DFT results

triclinic As₂F₁₂KRb (P-1), point defect Ge_As, site fraction 1/4; PET-OMat-S+D3(BJ) (machine-learned potential); ΔE_sub 0.96 eV
InAlN2 (P3m1), neutral In vacancy (site 1 of 3), 36-atom cell; DFT-PBEsol (remark: doubtful: the moment doesn't fit the electron count, so bands are partly filled on this k-mesh); computed HOMO-LUMO energy gap ΔE_HL 0.000 eV
hcp La (P63/mmc), (0001) surface, 12.1 Å film; PBE+D3(BJ); work function φ 3.22 eV [experiment: La (α, hexagonal, P63/mmc): work function 3.5 eV]
rhombohedral AsGa₄P₂Sb (R3m); r²SCAN+D3(BJ) (remark: doubtful: it includes the strain energy of another functional's geometry); ΔH_f -0.35 eV atom⁻¹
orthorhombic MoReS₂Te₂ (Imm2), neutral point defect V_Re, supercell size: 24 atoms; DFT-PBEsol; near-Fermi-level density of states (DOS, window half-width ≈ 0.4 eV) 0.404 states/eV per atom
orthorhombic BiCa₂NbO₆ (Amm2), point defect Ta_Nb, site fraction 1/4; HSEsol; computed widest gap in the density of states around E_F 4.262 eV; computed HOMO-LUMO energy gap ΔE_HL 4.262 eV
Mg2InGa3O8 (R-3m), neutral Mg vacancy, 28-atom cell, from the pure elements; DFT-r2SCAN (remark: doubtful: it includes the strain energy of another functional's geometry); defect formation energy 9.40 eV
hexagonal Br₂Pb (P6₃mc), two-dimensional (2D) nanosheet, 1L; r²SCAN+rVV10; cleaving energy 0.17 J/m2
orthorhombic HfN₄Nb₃ (100) surface (Imm2), slab thickness = 4.5 Å; DFT-PBE; surface energy σ 2.38 J/m2
cubic Al₁₂Mo (001) surface (Im-3), slab thickness = 3.8 Å; DFT (LDA); work function φ 4.11 eV
ScBC (P63/mmc), (11-20) surface, 5.8 Å film; PET-OMat-S (machine-learned potential); surface energy σ 1.99 J/m2
wurtzite ZnSe (P63mc); DFT-HSE06; computed minimum direct band gap 2.341 eV [experiment: band gap 2.8 eV (wurtzite, 0 K, direct)]
wurtzite TeZn (P6₃mc); Stillinger-Weber (force field); V/N 28.4 Å³ per atom [experiment: volume 27.59 Å³/atom (diffraction)]
rhombohedral C₃Ge₄Si₇ (R3m); DFT-r2SCAN; near-Fermi-level density of states (DOS, window half-width ≈ 0.4 eV) 0.101 states/eV per atom
hexagonal ordered Ta₀.₅Nb₀.₅C (11-20) surface (P-6m2), slab thickness = 7.6 Å; DFT-PBEsol; mean nearest-neighbour distance 2.131 Å; slab thickness between the outermost nuclei 5.936 Å; separation of the closest pair of atoms 2.027 Å
dhcp Pd (P6₃/mmc), neutral point defect V_Pd (site 1 of 2), biaxially strained by +1% in the (0001) plane, cell of 36 atoms; DFT-PBE; average outward displacement of the defect's nearest neighbors -0.042 Å; largest atomic shift in the host crystal 0.044 Å
cubic Ir₃Pt (Pm-3m); DFT-PBE; near-Fermi-level density of states (DOS, window half-width ≈ 0.4 eV) 1.295 states/eV per atom; unscreened plasma energy averaged over polarisation directions 9.123 eV; (ρλ)_avg over directions 3.682 10⁻¹⁶ Ω m²; ΔE_mix vs. Fm-3m Pt and Fm-3m Ir 93.90 meV per atom
rhombohedral As₃Cd₄Rb (11-20) surface (R-3m), slab thickness = 4.5 Å; DFT-r2SCAN; electron affinity χ 2.83 eV
pyrite-type PtSb2 (Pa-3), (111) surface, 3.7 Å film; DFT-PBE; work function φ 4.30 eV
trigonal SSe₂Zn₃ (P3m1), neutral point defect V_Zn (next to 1 S and 3 Se), 24-atom supercell, elemental reference states; DFT-PBE; defect formation energy 3.22 eV
rhombohedral Cu₃InO₂ (R-3m), point defect Ni_Cu, site fraction 1/12; DFT-PBE; near-Fermi-level density of states (DOS, window half-width ≈ 0.4 eV) 0.208 states/eV per atom
Na2AuAs (Cmcm); revPBE+D3(BJ); V/N 21.1 Å³ per atom
orthorhombic Hf₂N₅TiZr₂ (Immm); DFT-PBEsol; computed VBM–CBM gap 0.00 eV
ZnNi3O4 (R-3m); WC; computed widest gap in the density of states around E_F 0.812 eV; computed HOMO-LUMO energy gap ΔE_HL 0.812 eV